Computed values

rev-vdW-DF2 run on HfCl4 (hafnium(IV) chloride) (space group #13) finished: volume = 27.0 Å³/atom [experimental value: volume = 27.35 Å³/atom (diffraction)]
PET-OMat-S (machine-learned potential) run on RuScC2 (space group #129) finished: volume = 11.7 Å³/atom
r2SCAN+D3(BJ) run on GaSe (gallium monoselenide) (space group #139) finished: volume = 20.1 Å³/atom [experimental value: GaSe (P63/mmc): volume = 24.13 Å³/atom (diffraction)]
r2SCAN run on Pd4Zr2HfAs4 (space group #6) finished: volume = 18.2 Å³/atom
PET-OMAD-S (machine-learned potential) run on fluorite-type magnesium dihydride finished: volume = 8.8 Å³/atom [experimental value: MgH2 (P42/mnm): volume = 10.27 Å³/atom (diffraction)]
PBEsol run on Sc3AsSeS (space group #44), -1.5% (001) biaxial strain finished: volume = 18.5 Å³/atom
WC run on IrCo3Al4 (space group P4/mmm) finished: volume = 11.9 Å³/atom
PBEsol run on ordered Mg0.2Hg0.4Zn0.4Se (space group #160) finished: volume = 25.6 Å³/atom